Simulation summary

We ran r²SCAN+U on trigonal calcium nickel fluoride (CaNi2F6) in P-31m (remark: the magnetic order is undecided) and found that its maximum on-site magnetic moment is 1.75 Bohr magnetons, its μ_0M is 0.41 T and its energy by which FM order is favored over the best competing order is 0.0 meV per magnetic atom.

We ran DFT (r2SCAN) on a (112)-oriented orthorhombic CdAsP surface in I212121 and found that its surface energy is 0.56 J/m².

We ran AFQMC on cohesion (against r²SCAN) on monoclinic AgBO2 in Cc and found that its ΔE_coh (AFQMC − DFT) is -0.10 eV per atom.

We ran diffusion Monte Carlo on cohesion (with LDA's fixed nodes) on monoclinic calcium arsenide (Ca2As3) in P2/c and found that its cohesive energy E_coh from diffusion quantum Monte Carlo is 3.42 eV per atom.

Measurements on YInO3 (P63cm) find a volume of 13.86 Å³/atom (diffraction). When orthorhombic yttrium indium oxide (YInO3) in Pnma is calculated with DFT (r2SCAN), the volume is 12.9 Å³ per atom.

We ran DFT (r2SCAN) on hexagonal iron tantalum sulfide (FeTa4S8) in P63/mmc and found that its net magnetization is 0.26 Bohr magnetons per atom.

We ran DFT (r2SCAN) on Li2Sr2Nb3O10 in I4/mmm and found that its theoretical band gap is 0.00 eV.

When Hf3GeN in Cmcm is calculated with DFT (r2SCAN), the volume is 16.1 Å³ per atom.

We ran DFT (r2SCAN) on rhombohedral intermetallic Ce3Fe2Ni7 in R-3m and found that its volume is 14.7 Å³ per atom.

As measured, SrPo (Fm-3m) has a density of 6.3 g/cm³ (halite type). When rock-salt SrPo is calculated with DFT (r2SCAN), the density ρ is 6.11 g/cm³, the E_hull (compound itself excluded from the hull) is -370 meV per atom and the E_coh is 3.76 eV per atom.

We ran DFT (r2SCAN) on the (111) surface of Zr3Cr2Ga6 in Pmmn and found that its surface energy is 1.68 J/m².

When CuNi2Te4 in Fd-3m is calculated with DFT (r2SCAN), the theoretical band gap is 0.00 eV.

We ran hybrid DFT (HSE06) on Suzuki phase Li6MgBr8 and found that its theoretical band gap is 5.98 eV.

We ran DFT (r2SCAN) on the (110) surface of MgTi4Co5 in P4/mmm and found that its surface energy is 2.24 J/m².

When a (211)-oriented Heusler Ni2MnSb surface is calculated with DFT (r2SCAN), the WF is 4.37 eV.

We ran PBEsol+DMFT at 600 K on BaCoO2 in P3121 and found that its fraction of states at the poorer edge of the gap from a single magnetic species in dynamical mean-field theory is 51 %.

We ran hybrid DFT (HSE06) on rhombohedral lithium lead chloride (LiPbCl3) in R3c and found that its theoretical E_g (direct) is 5.20 eV and its theoretical band gap including spin-orbit coupling is 4.27 eV.

When the (311) surface of Ti4Zn2O in Fd-3m is calculated with DFT (r2SCAN), the surface energy is 1.98 J/m².

We ran DFT (r2SCAN) on a (107)-oriented tetragonal intermetallic Co4Pt3 surface in I4/mmm (remark: perhaps lowered by a distortion) and found that its surface energy is 1.77 J/m².

When a (11-21)-oriented trigonal intermetallic Ti3NbAl2 surface in P-3m1 is calculated with DFT (PBEsol), the WF is 3.95 eV.

When Ni2MnTe3 in P21/m is calculated with DFT (r2SCAN), the B_0 is 21 GPa.

We ran hybrid DFT (HSE06) on BeAl2SiN4 in Pc and found that its theoretical E_g (direct) is 6.52 eV.

In the lab, K2SnSe3 (triclinic, P-1) shows a density of 3.53 g/cm³ (single crystal, calculated from X-ray cell). We ran r²SCAN+rVV10 on monoclinic potassium tin selenide (K2SnSe3) in P21/c and found that its density ρ is 3.57 g/cm³, its E_hull (compound itself excluded from the hull) is 11 meV per atom and its E_coh is 3.28 eV per atom.

We ran DFT (r2SCAN) on the (0001) surface of CaMg2As2 in P-3m1 and found that its surface energy is 0.71 J/m².

When β-TeI in C2/m is calculated with AFQMC on cohesion (with the RPA's size correction), the auxiliary-field QMC cohesive energy E_coh is 1.98 eV per atom and the proportion of the cohesion energy arising from correlation effects is 92 %.

We ran derived from DFT (r²SCAN) on Cs2Ca3Br8 in C2/m and found that its energy gap E_g of the r²SCAN calculation used as input to G₀W₀ is 5.17 eV.

When monoclinic zinc tungsten oxide (ZnWO4) in P2/c is calculated with GW (G0W0 from HSE06), the theoretical band gap is 4.86 eV.

We ran DFT (r2SCAN) on a (01-12)-oriented rhombohedral YAlCO surface in R-3m and found that its VBM depth below vacuum is 3.58 eV.

When C6H14N4 in P21/c is calculated with r²SCAN+rVV10, the net magnetization is 0.00 Bohr magnetons per atom.

We ran DD-r²SCANH with spin-orbit coupling on InAlO3 in P63/mmc and found that its theoretical band gap is 5.51 eV.

When rhombohedral Al2CO in R-3m is calculated with AFQMC on the volume (with the RPA's size correction), the B_0 (AFQMC) is 199 GPa, the equilibrium volume V_0 from auxiliary-field QMC is 10.00 Å³ per atom and the volume correction ΔV/V from AFQMC is 1.0 %.

We ran DFT (r2SCAN) on the (001) surface of Ta4NiGa in P4/nbm (no spin) and found that its WF is 4.79 eV.